DFT results

Compound	Space group	Case	Method	Remark	Result	experiment
GaLiNa₂F₆	Fm3̄m, No. 225	-	DD-r2SCANH	-	calculated band gap 12.58 eV	-
MoW₄Nb	C2/m, No. 12	pressurized to 6 GPa	HSE	-	volume 15.7 Å³/atom	-
Cs2Na2SeTe	P4mm	-	GGA-PBEsol	-	energy of formation -1.06 eV/atom	-
CuAgIrTi	F4̄3m, No. 216	-	GGA-PBEsol	-	volume 14.3 Å³/atom	-
inverse Heusler Fe2CoSi	F-43m	+1.5% biaxial strain in the (001) plane	r²SCAN	without LO-TO splitting	top optical phonon 339 cm-1	-
CuV₂Si	P4/mmm, No. 123	-	LDA	doubtful	mean Fermi velocity 3.806 10⁵ m/s	-
TiCu₄S₄	I4̄2m, No. 121	-	PET-OMAD-S (machine-learned potential)	-	volume 16.7 Å³/atom	-
Sn₇Se₂Te₅	C2/m, No. 12	-	PET-OMAD-S (machine-learned potential)	without LO-TO splitting	top optical phonon 128 cm-1	-
Al₂In₃P₂Sb₃	R3m, No. 160	-	r²SCAN	-	lattice constant a 4.320 Å; lattice constant c 53.63 Å; density 4.745 g/cm³; mean distance to the nearest neighbour 2.607 Å	-
Zr₃Y	P6̄m2, No. 187	-	r²SCAN	-	energy of formation 0.07 eV/atom	-
Nb₃SeO₈	C2/m, No. 12	-	r²SCAN	doubtful: it includes the strain energy of another functional's geometry	energy of formation -1.93 eV/atom	-
Al₅ScN₆	P3m1, No. 156	-	GGA-PBEsol	-	birefringence (extraordinary less ordinary index) 0.005	-
LaRa₂SbO₆	R3̄, No. 148	using the Ra₂LaBiO₆ cell parameters	SOGGA	-	static permittivity 36.3	-
Al₂LiSc₃	P4/mmm, No. 123	-	HISS	-	volume 19.9 Å³/atom	-
yuanjiangite (SnAu)	-	-	r2SCAN+D3(BJ)	-	volume 22.4 Å³/atom	volume = 22.35 Å³/atom (diffraction)
ZnRbP	P6₃/mmc, No. 194	using the KZnP cell parameters	HSE	-	calculated band gap 1.68 eV	-
AlB₂N₃	P3m1, No. 156	-	r²SCAN	without LO-TO splitting	top optical phonon 1176 cm-1	-
BiCu₂KCl₆	R3̄, No. 148	-	vdW-DF-cx	doubtful	hole mass (harmonic mean over directions) 3.170 m_e	-
Al₂RuZr	F4̄3m, No. 216	-	GGA-PBEsol	-	elastic constant C44 94.95 GPa; Poisson's ratio (Hill average) 0.381	-
Rb₂N₃I	P4/mbm, No. 127	-	r²SCAN	-	calculated smallest direct gap 4.682 eV	-
B₄Al₂PSb₅	P3m1, No. 156	-	HSE	-	density of states within about 0.4 eV of the Fermi level 0.085 states/eV per atom	-
SnBaF₆	Fm3̄m, No. 225	biaxially strained by -1.6% in the (001) plane	GGA-PBEsol	without LO-TO splitting	top optical phonon 603 cm-1	-
Mn₂Ge	P6₃/mmc, No. 194	biaxially strained by +1% in the (0001) plane	r²SCAN	-	volume 14.0 Å³/atom	-
GaInS₂	R3m, No. 160	-	RS-DDH+SOC	-	calculated band gap 2.14 eV	-